## In3AlGa2Sb6 [P31m, No. 157]
HLE17 results
theoretical electronic band gap: 0.00 eV

## FrInS2 [C2/c, No. 15]
DD-PBE0 results
theoretical electronic band gap: 4.21 eV

## TiIrRhAl6 [P4mm, No. 99]
HSE06 results
theoretical electronic band gap: 0.00 eV

## NiWO4 [P2/c, No. 13], +1.5% biaxial strain in the (010) plane, other dimensions held
PBEsol+DMFT results
remark: not the ground state
theoretical electronic band gap: 3.38 eV
experiment: unstrained NiWO4 (wolframite, P2/c): band gap 2.97 eV

## SiBiTe3 [P-31m, No. 162]
LC-ωPBE results
theoretical electronic band gap: 4.90 eV
experiment: SiBiTe3 (R-3): band gap 0.25 eV (infrared absorption edge)

## WTiSi [Pmmn], on the lattice of WMoSi
r2SCAN results
theoretical electronic band gap: 0.00 eV

## LaScIr [P4/nmm, No. 129]
HSE12 results
theoretical electronic band gap: 0.00 eV

## Al4AsSb3 [Amm2, No. 38], at 3 GPa
DD-RSH-CAM results
theoretical electronic band gap: 1.13 eV

## La2GaFeO6 [R-3, No. 148]
PBEsol+U results
remark: not the ground state
theoretical electronic band gap: 2.14 eV

## LuOI [P4/nmm, No. 129]
DD-r2SCANH results
theoretical electronic band gap: 4.99 eV

## TiTaNi2Si2 [Amm2, No. 38]
HISS+SOC results
theoretical electronic band gap: 0.00 eV

## In2Al5As4Bi3 [R3m, No. 160], -0.8% uniaxial strain along [1-100]
HSE06 results
theoretical electronic band gap: 0.00 eV